DFT results

Within MACE-MPA-0 (machine-learned potential), the manganese ruthenium phosphide MnRuP2 (Pmn21) is found to have a lowest zone-centre optic mode frequency (negative when imaginary) of 111.0 1/cm.

Within HSE03, SnSSe (P3m1) is found to have a calculated bandgap of 1.25 eV. Experiment gives SnSSe (alloy, P-3m1) a band gap of 1.59 eV (nanostructure, diffuse reflectance).

The (11-20) surface plane of gallium aluminum arsenide Ga2Al3As5 (R3m) (8.1 Å film) was studied in rSCAN (remark: doubtful: it includes the strain energy of another functional's geometry), where its surface formation energy equals 0.78 J/m².

Within PET-MAD-S 1.6 (machine-learned potential), the (110) surface plane of niobium carbide NbC (F-43m) (8.6 Å film) is found to have a surface formation energy of 2.28 J/m². As measured, NbC (Fm-3m) has a mean surface energy of 2.35 J/m².

Within HSE06 hybrid DFT, the calcium manganese oxide Ca2Mn3O8 (C2/m) (remark: not the ground state) is found to have a maximum local spin moment of 2.630 Bohr magnetons. Experiment gives it an ordered moment of 2 μB (for Mn, 4 K, neutron powder diffraction).

Within HSE06@PBE, In2PO5 (P-1) is found to have a calculated bandgap of 3.25 eV.

A 2D sheet of Hf2S2SeTe was studied in DFT (PBE), where its electron affinity χ equals 4.82 eV.

Within r2SCAN meta-GGA, Bi incorporated on the Hg sublattice in mercury barium copper oxide HgBa2CuO4 (P4/mmm) (1 in 4) (remark: doubtful: it includes the strain energy of another functional's geometry) is found to have an energy of substitution of 0.19 eV.

Within r2SCAN+SOC, As incorporated on the Si sublattice (site 1 of 2) in strontium lanthanum silicide Sr3LaSi8 (R32) (1 in 16) (remark: doubtful: it includes the strain energy of another functional's geometry) is found to have an energy of substitution of -0.30 eV.

an Al2PAs(11-20) slab (R3m) (9.9 Å film) was studied in DFT (PBEsol), where its electron affinity χ equals 4.73 eV.

Neutral Li in an interstitial position in cadmium calcium oxide CdCaO2 (P-4m2) (32-atom cell) was studied in DFT (PBEsol), where its displacement d_max of the most displaced host atom equals 0.336 Å.

SnSiGe2O8 (P-1) was studied in GW (G0W0@PBEsol), where its calculated bandgap equals 2.54 eV.

The (11-20) surface of ScCu2N2Cl (P-6m2) (7.9 Å film) was studied in AM05, where its electronic DOS in a window of about ±0.2 eV centered on the Fermi energy equals 0.734 states/eV per atom.

TiO2 (Pnma) was studied in DFT (PBE), where its atomic volume equals 17.1 Å³/atom. When TiO2 (P42/mnm) is measured, the volume is 10.40 Å³/atom (diffraction).

Within HSE06 hybrid DFT, GaIn5PSb4As (Cm) (remark: doubtful: it includes the strain energy of another functional's geometry) is found to have an energy of mixing ΔE_mix (reference states: In5GaPSb5 and In5GaPAs5, both in space group Cm) of 5.976 meV/atom.

Within r2SCAN+D3(BJ), a neutral F vacancy defect (next to 6 Cs) in cesium rubidium fluoride Cs3RbF4 (Pm-3m) (32-atom cell, from the pure elements) is found to have a defect formation energy of 6.44 eV.

Within PBE+U, CoFe2O4 (Fd-3m) is found to have a maximum local spin moment of 4.158 Bohr magnetons.

VNbO4 (Pmn21) was studied in r2SCAN+rVV10 (remark: doubtful: it includes the strain energy of another functional's geometry), where its heat of formation equals -2.85 eV atom⁻¹.

a SiSn(0001) slab (P-6m2) (7.0 Å film, hydrogen-capped) was studied in RPBE, where its electron affinity χ equals 3.86 eV.

a Ni2GeSi(100) slab (Pmn21) (6.7 Å film) was studied in DFT (PBEsol), where its work function Φ equals 4.73 eV.

Within DFT (PBEsol), a neutral Pb antisite on the Se site in HgPb3SeTe3 (Amm2) (32-atom cell, from the pure elements) is found to have a defect formation energy of 1.52 eV.

Within DFT (PBE), WMoGe2Si2 (I41md) is found to have an electronic DOS in a window of about ±0.4 eV centered on the Fermi energy of 0.179 states/eV per atom.

A sheet of BiSb3Se6 (Cm) (2 layers) was studied in rev-vdW-DF2, where its electron affinity χ equals 5.23 eV.

Within DFT (PBEsol), a (110) slab of Co-Al compound CoAl (about 10 Å thick, with Pt for the outermost Al) is found to have a work function Φ of 5.40 eV.

The (100) surface plane of zirconium copper silicide ZrCuSi2 (P4/nmm) (3.7 Å film) was studied in WC, where its electronic DOS in a window of about ±0.2 eV centered on the Fermi energy equals 0.659 states/eV per atom.

The (110) surface of TiMo (C2/m) (6.9 Å film) was studied in DFT (PBE) (remark: doubtful: it includes the strain energy of another functional's geometry), where its surface formation energy equals 2.34 J/m².

Within PBE+D3(BJ), a sheet of Pt4S3Se4Te (Pm) (1 layer) is found to have a heat of formation of -0.31 eV atom⁻¹.

Within PET-OMat-S (machine-learned potential), a δ-Ni3Nb(100) slab (4.2 Å film) is found to have a surface formation energy of 2.17 J/m².

The (010) surface of TiIrO4 (Cmmm) (9.8 Å film) was studied in DFT (PBE), where its work function Φ equals 5.79 eV.

Mg8SiGe3 (Pm-3m) was studied in r2SCAN meta-GGA, where its heat of formation equals -0.31 eV atom⁻¹.

A (11-20) slab of hafnium niobium carbide HfNbC2 (about 8 Å thick ({110} on the underlying cubic axes), with Ta for the outermost Nb) was studied in DFT (PBEsol), where its electronic DOS in a window of about ±0.2 eV centered on the Fermi energy equals 0.298 states/eV per atom.

The (100) surface of MgAs2O6 (P42/mnm) (6.7 Å film) was studied in DFT (PBEsol), where its calculated lowest direct bandgap equals 2.144 eV.